Calculated properties

Formula, Method, Compression modulus [GPa], experiment
hcp lutetium, PBE0, 49, bulk modulus = 47.6 GPa (CRC handbook value)